DFT results

YMnSe3 (space group #194)
functional: PBE
volume per atom: 25.8 Å³/atom

ordered Ga0.8Al0.2P (space group #119)
functional: PBE
volume per atom: 20.9 Å³/atom

ordered GaP0.4As0.6 (space group #119), -1.6% biaxial strain in the (001) plane
functional: PBE
volume per atom: 22.3 Å³/atom

ZnSiN2 (space group R3m)
functional: PBE
volume per atom: 10.8 Å³/atom

Sr2VSnS6 (space group #164), at 3 GPa
functional: PET-OMat-S (machine-learned potential)
volume per atom: 22.1 Å³/atom

WTiSi4 (space group #12)
functional: BLYP
volume per atom: 14.8 Å³/atom

W2ReO9 (space group #65)
functional: PET-OMAD-S (machine-learned potential)
volume per atom: 14.9 Å³/atom

Al3In (space group I4/mmm)
functional: PET-OMat-S (machine-learned potential)
volume per atom: 19.3 Å³/atom

α-plumbous oxide (space group #129)
functional: PBEsol+D3(BJ)
volume per atom: 18.5 Å³/atom
experiment: volume = 19.64 Å³/atom (2 K, diffraction)

HfNbCN (space group #187)
functional: PBE
volume per atom: 13.6 Å³/atom

NbMoSi4 (space group #65)
functional: PBE
volume per atom: 14.2 Å³/atom

VN (space group P63/mmc), -3% biaxial strain in the (0001) plane
functional: PET-OMat-S (machine-learned potential)
volume per atom: 8.3 Å³/atom
experiment: unstrained VN (Fm-3m): volume = 8.79 Å³/atom (diffraction)